B2 CoAl in Pm-3m, at 6 GPa by GGA-PBEsol → atomic volume 10.9 Å3/atom
rock-salt CsCl in Fm-3m by GGA-PBE → K_0 14 GPa; vs experimental value: CsCl (Pm-3m): bulk modulus = 18.2 GPa (isothermal, zero pressure)
RhNiAl2 in P4/mmm by GGA-PBEsol → density of states within about 0.2 eV of the Fermi energy 0.422 states/eV per atom, Fermi velocity averaged over the Fermi surface 4.586 10⁵ m/s, Voigt–Reuss–Hill shear modulus 85.50 GPa, modulus of elasticity (Hill average) 223.2 GPa, C11 265.8 GPa, C12 147.4 GPa
chalcopyrite CuAlTe2 by PET-OMAD-S (machine-learned potential) → Voigt–Reuss–Hill shear modulus 21.28 GPa, modulus of elasticity (Hill average) 56.70 GPa, C11 73.34 GPa, C12 47.13 GPa, C13 47.94 GPa, C33 73.76 GPa
cubic Na3Sb by PET-OMAD-S (machine-learned potential) → Voigt–Reuss–Hill shear modulus 10.86 GPa, modulus of elasticity (Hill average) 27.89 GPa, C11 25.06 GPa, C12 19.78 GPa, C44 24.94 GPa, ν_H 0.284
TaZn2 in #227 by GGA-PBE → atomic volume 14.8 Å3/atom
Ga2AlAs3 in #119 by PET-OMat-S (machine-learned potential) → atomic volume 23.7 Å3/atom
rutile-type PdF2 in #136 by optB88-vdW → atomic volume 14.0 Å3/atom; vs experimental value: volume = 13.64 Å³/atom (diffraction)
Nowotny–Juza LiZnAs, at 4 GPa by GGA-PBEsol → lowest optical-branch frequency at the BZ center (negative for an imaginary mode) 201.6 cm^-1, isotropic average of the lattice thermal conductivity tensor at 300 K 10.10 W/m-K, directionally averaged lattice thermal conductivity at 300 K without isotope scattering 10.35 W/m-K
zinc-blende GaP in F-43m, +1% biaxial strain in the (001) plane, other dimensions held by LDA → calculated band gap E_g 1.38 eV; vs experimental value: unstrained GaP (cubic, F-43m): band gap = 2.26 eV (300 K)
Nb2RuCu in #139 by GGA-PBEsol → lowest optical-branch frequency at the BZ center (negative for an imaginary mode) 147.3 cm^-1, phonon contribution to the basal-plane electrical resistivity at 300 K 29.93 μΩ·cm, c-axis ρ_e-ph at 300 K 33.52 μΩ·cm, EPC constant λ 0.929, electron mean free path at 300 K 3.196 nm
Na4H3F in #221 by GGA-PBEsol → average high-frequency dielectric constant 2.788, direction-averaged n(0) 1.670, signed birefringence (n_ε − n_ω) 0.000
W3Ag in Pm-3m by r²SCAN → atomic volume 15.9 Å3/atom
CsCl-type LaTl in Pm-3m by LDA (remark: without LO-TO splitting) → ω_max(Γ) 78 cm^-1
MgZn2O3 in #139, -1.5% uniaxial strain along [001] by LDA → electron band mass 0.25 mₑ
beta-cristobalite SiO2 in #122, +1% biaxial strain in the (001) plane by PET-OMAD-S+D3(BJ) (machine-learned potential) → atomic volume 14.7 Å3/atom; vs experimental value: unstrained SiO2 (P3221): volume = 12.55 Å³/atom (diffraction)
B2NP in #122, +1% biaxial strain in the (110) plane by GFN1-xTB (tight binding) → strain energy E_s 3.166 meV/atom, average in-plane stress (tensile positive) 5.750 GPa
BeCuS2 in #115 by r²SCAN → formation enthalpy -0.71 eV atom⁻¹
Li5Zn2 in R-3m by r²SCAN → calculated band gap E_g 0.00 eV
Nb4Fe3RuSb4 in P-43m by GGA-PBEsol → K_0 184 GPa
ordered Mg0.5Zn0.5Ag in #225 by LDA → density of states within about 0.2 eV of the Fermi energy 0.252 states/eV per atom, Fermi velocity averaged over the Fermi surface 13.54 10⁵ m/s
fluorite-type BaCl2 by rSCAN → orientationally averaged effective hole mass (harmonic average) 1.237 mₑ
ordered Mg0.5Zn0.5O in #166, -1.6% uniaxial strain along [1-100] by GGA-PBEsol → v_L (polycrystal) 7.412 km s⁻¹, polycrystalline shear wave velocity 4.032 km s⁻¹, Debye temperature (elastic) 633.1 K
Li2CaGeO4 in #121, +3% biaxial strain in the (001) plane by GGA-PBEsol → C33 111.1 GPa, C44 49.67 GPa, strain energy E_s 9.782 meV/atom, average in-plane stress (tensile positive) 4.790 GPa, ν_H 0.249, v_L (polycrystal) 6.391 km s⁻¹
rhombohedral GeTe, -3% biaxial strain in the (0001) plane by GGA-PBEsol (remark: without LO-TO splitting) → ω_max(Γ) 131 cm^-1; vs experimental value: unstrained GeTe (rhombohedral ferroelectric, R3m): highest zone-centre phonon = 127 cm⁻¹ (Raman scattering)
zinc-blende AlP in F-43m, +1% biaxial strain in the (001) plane by GGA-PBEsol → atomic volume 20.6 Å3/atom
ordered Sc0.5In0.25Al0.25N in #65 by HSE → calculated direct band gap 2.073 eV
HfMoC in P3m1 by PET-OMAD-S (machine-learned potential) → Voigt–Reuss–Hill shear modulus 76.57 GPa, modulus of elasticity (Hill average) 204.2 GPa, C11 375.1 GPa, C12 108.2 GPa, C13 124.8 GPa, C33 371.0 GPa
rocksalt RbI by GGA-PBEsol → a-axis length 7.301 angstrom, D_calc 3.625 g/cm³, ⟨d_NN⟩ 3.650 angstrom, average distance d_avg from Rb to the 6 nearest atoms 3.650 angstrom; vs experimental value: a = 7.34 Å (rock-salt, 298 K, powder X-ray diffraction), density = 3.55 g/cm³ (cubic, 298 K)
cubic CdF2 by optB88-vdW → atomic volume 13.6 Å3/atom; vs experimental value: volume = 13.03 Å³/atom (diffraction)
ordered GaSb0.25P0.75 in #215 by GGA-PBEsol → K_0 74 GPa
Sc2InYN4 in Cmmm by GGA-PBEsol (remark: without LO-TO splitting) → ω_max(Γ) 623 cm^-1